Simulation summary

crystal & space group & system & lab value & functional & remark & result \\
\hline
Heusler Ni$_{2}$MnSb & Fm-3m, No. 225 & palladium substituting for nickel (Pd$_{Ni}$), substitution level 1/16 & - & LDA & - & density of states within about 0.4 eV of the Fermi level 0.590 states/eV per atom; spin polarisation near the Fermi level -12.81 %; net spin moment of the cell 31.07 μB; largest spin moment on one atom 3.422 μB \\
SnCs$_{2}$Br$_{2}$I$_{4}$ & Imm2, No. 44 & - & - & PBEsol & - & volume 40.9 Å³/atom \\
TiMgN$_{2}$ & Pnma, No. 62 & vanadium substituting for titanium, dopant: V, 12.5% & - & PBE & doubtful: the cell isn't fully relaxed & net spin moment of the cell 0.777 μB; largest spin moment on one atom 0.537 μB \\
osmium disulfide (OsS$_{2}$) & Pnnm, No. 58 & (100) face, 4.5 Å thick film & - & LDA & doubtful: it includes the strain energy of another functional's geometry & surface energy 2.58 J/m2 \\
Na4IrO4 & I4/m & (001) surface, 7.0 Å film & - & PBE & - & work function 3.27 eV \\
wurtzite zinc telluride & P6$_{3}$mc, No. 186 & bismuth substituting for tellurium (Bi$_{Te}$), substitution level 1/18 & - & r2SCAN & doubtful & net spin moment of the cell 0.500 μB; largest spin moment on one atom 0.065 μB \\
chalcopyrite magnesium germanium phosphide & - & (110) face, 6.2 Å thick film & - & HSE06@PBE & - & electron affinity 4.51 eV \\
gallium(II) selenide (GaSe) & - & arsenic substituting for selenium (As$_{Se}$) in a sheet, substitution level 1/18 & - & HSE06@PBE & - & net spin moment of the cell 1 μB; largest spin moment on one atom 0.150 μB \\
MoHfCN & P3m1, No. 156 & - & - & LDA & - & density of states within about 0.4 eV of the Fermi level 0.349 states/eV per atom \\
InI & C2/c & Zn substituting for In, 1 in 14 & - & LDA & doubtful: it includes the strain energy of another functional's geometry & substitution energy 1.04 eV \\
TiVSi$_{2}$ & Cmmm, No. 65 & yttrium substituting for vanadium (Y$_{V}$), substitution level 1/8 & - & r2SCAN & - & substitution energy -0.13 eV \\
beta-silicon nitride & - & (0001) face, 7.3 Å thick film & - & PBE+D3(BJ) & - & ionization energy 5.77 eV \\
ordered Hf$_{0.2}$Zr$_{0.8}$N & C2/m, No. 12 & - & - & PBEsol & - & lattice constant a 5.555 Å; lattice constant b 16.07 Å; lattice constant c 3.210 Å \\
Zn$_{2}$MgO$_{3}$ & - & (010)-cut slab, slab thickness ca. 15 Å, Miller indices {110} in the underlying cubic lattice, Co substitution at the outermost Zn positions & - & PBE & - & largest spin moment on one atom 2.235 μB \\
rutile-type silicon dioxide & - & niobium substituting for silicon (Nb$_{Si}$), substitution level 1/8 & - & PBE & - & net spin moment of the cell 1 μB; largest spin moment on one atom 0.425 μB \\
GaCaGeH & P3m1, No. 156 & (11-20) face, 6.2 Å thick film & - & PBE & - & distance between the film's outermost nuclei 5.953 Å; shortest distance between two atoms 1.698 Å \\
CuAu-type PtNi & - & (110) face, 9.5 Å thick film & - & vdW-DF-cx & - & density of states within about 0.2 eV of the Fermi level 1.602 states/eV per atom; spin polarisation near the Fermi level -56.05 %; largest spin moment on one atom 0.791 μB \\
AgLi$_{4}$Cl$_{3}$Br$_{2}$ & Immm, No. 71 & - & - & PET-MAD-S 1.6 (machine-learned potential) & - & shear modulus (Hill average) 14.46 GPa; Young's modulus (Hill average) 37.96 GPa; highest zone-centre vibration of the computed cell 337.1 cm⁻¹; Poisson's ratio (Hill average) 0.313; longitudinal speed of sound in a polycrystal 3.934 km/s; transverse speed of sound in a polycrystal 2.053 km/s \\
smithsonite (ZnCO3) & R-3c & - & volume 9.39 Å³/atom (diffraction) & PBE+U & - & volume 9.8 Å³/atom \\
bismuth arsenide (BiAs) & R3m, No. 160 & neutral vacant arsenic site (Va$_{As}$), As-rich environment, 32 atoms per supercell & - & LAK & doubtful: it includes the strain energy of another functional's geometry & formation energy 1.04 eV \\
HfSiC2 & P3m1 & - & - & PBE & without LO-TO splitting & highest zone-center phonon frequency 808 cm-1 \\
SnSiO4 & C2 & - & - & SevenNet-0 (machine-learned potential) & - & shear modulus (Hill average) 17.02 GPa; Young's modulus (Hill average) 42.25 GPa; Poisson's ratio (Hill average) 0.241; longitudinal speed of sound in a polycrystal 3.972 km/s; transverse speed of sound in a polycrystal 2.319 km/s; elastic Debye temperature 289.9 K \\
VSiC$_{2}$ & R3m, No. 160 & (11-20) face, 6.2 Å thick film & - & PBE & - & density of states within about 0.2 eV of the Fermi level 0.310 states/eV per atom \\
1T-platinum diselenide & - & neutral selenium-on-platinum antisite defect (Se$_{Pt}$), 27-atom supercell at -1.5% (0001) epitaxial strain & - & PBE+D3(BJ) & - & mean outward shift of the defect site's first shell of neighbours 0.118 Å; largest shift of a host atom 0.120 Å \\